Computed values

1. monoclinic Nd$_2$V$_2$O$_4$(SeO$_3$)$_4$·H$_2$O (space group C2/c, monoclinic): DFT-r2SCAN (remark: 4f levels left out) calculated band gap 2.25 eV
2. hexagonal LuPtSn intermetallic (space group P-62m, hexagonal): DFT-r2SCAN calculated band gap 0.00 eV
3. NaLaNb4O12 (space group P2): DFT-HSE06 calculated band gap 3.92 eV
4. tetragonal CeLiBr$_4$F (space group I-4, tetragonal): DFT-HSE06 calculated band gap 2.22 eV
5. trigonal ThAg$_2$As$_2$ (thorium silver arsenide) (space group P-3m1, trigonal): DD-r²SCANH with spin-orbit coupling calculated band gap 1.33 eV
6. KLaPdO3 (space group C2/m): DFT-r2SCAN calculated band gap 0.69 eV
7. tetragonal ZnInGaTe$_4$ (zinc indium gallium telluride) (space group I-4, tetragonal): DFT-HSE06 calculated band gap 1.87 eV
8. Cs2SnTe5 (space group I4/mcm): DFT-r2SCAN calculated band gap 0.90 eV
9. Ta3SbS6 (space group Cm): DFT-r2SCAN calculated band gap 0.18 eV
10. rhombohedral LiYS$_2$ (lithium yttrium sulfide) (space group R-3m, rhombohedral): DD-r²SCANH with spin-orbit coupling calculated band gap 3.41 eV
11. tetragonal BeCd$_2$Si$_2$O$_7$ (space group P-42$_1$m, tetragonal): DFT-r2SCAN calculated band gap 3.12 eV
12. Mg5BeP4 (space group P-3m1): DFT-HSE06 calculated band gap 1.45 eV
13. monoclinic Ca$_2$K$_3$SbO$_6$ (space group C2/m, monoclinic): DFT-HSE06 calculated band gap 4.51 eV
14. tetragonal LiZnN (lithium zinc nitride) (space group P4/nmm, tetragonal): rev-vdW-DF2 calculated band gap 0.94 eV [measured: LiZnN (F-43m): band gap 1.98 eV (photoacoustic spectroscopy)]
15. tetragonal PbVO$_4$ (lead vanadium oxide) (space group I4$_1$/amd, tetragonal): DFT-r2SCAN calculated band gap 0.00 eV
16. rhombohedral Fe$_3$AlC (iron aluminum carbide) (space group R-3m, rhombohedral): DFT-r2SCAN calculated band gap 0.00 eV